First-principles data

With WC, we obtain for orthorhombic C1 N4 Si2 (Aea2) (+2.4% (001) biaxial strain) a calculated smallest direct gap of 4.205 eV. With SevenNet-l3i5 (machine-learned potential), we obtain for orthorhombic CaSrRu2O6 (calcium strontium ruthenium oxide) (Imm2) (remark: without LO-TO splitting) a top optical phonon of 560 cm⁻¹. Calculations on zinc-blende InAs (F-43m) (-1% uniaxial strain along [111]) with PET-MAD-S 1.6+D3(BJ) (machine-learned potential) yield an energy relative to the unstrained cell of 0.674 meV/atom and a uniaxial stress, positive in tension of -0.795 GPa. Calculations on orthorhombic intermetallic FeCoPdRh (Pmmm) with PET-OMat-S (machine-learned potential) yield a lowest optical phonon at the zone centre (negative if imaginary) of 117.0 cm⁻¹. Calculations on orthorhombic intermetallic VNiCu (Imm2) (ε_[001] = -3%, uniaxial) with DFT-r2SCAN (remark: doubtful: it includes the strain energy of another functional's geometry) yield an energy relative to the unstrained cell of 11.54 meV/atom. With optB86b-vdW, we obtain for Ru2P (Fm-3m) a volume of 14.1 Å³ per atom. In experiments on Ru2P (Pnma), the volume is 13.09 Å³/atom (diffraction). Calculations on GaAlBi2 (P-4m2) (-2% uniaxial strain along [001]) with DFT-HSE06 (remark: doubtful: the k-points may have missed a band edge, or a crossing of bands) yield a calculated band gap of 0.17 eV. With PET-OMat-S (machine-learned potential), we obtain for rhombohedral ScIn3O6 (scandium indium oxide) (R3) an elastic constant C44 of 61.52 GPa, a Poisson's ratio (Hill average) of 0.320, a longitudinal speed of sound in a polycrystal of 6.195 km/s, a transverse speed of sound in a polycrystal of 3.189 km/s and an elastic Debye temperature of 452.7 K. Calculations on HfGeO4 (Pc) with DFT-PBE yield a mean electron mass of 0.53 electron masses. Calculations on hexagonal S1 Ta1 Te1 (P-6m2) with DFT-PBE yield a density of states within about 0.2 eV of the Fermi level of 1.112 states/eV per atom. With DFT-r2SCAN, we obtain for hexagonal C1 N1 Nb1 Ti1 (P-6m2) a calculated band gap of 0.00 eV. With PET-MAD-S 1.6 (machine-learned potential), we obtain for hexagonal MoW2N3 (molybdenum tungsten nitride) (P-62c) (-1% (11-20) biaxial strain) a volume of 10.0 Å³ per atom.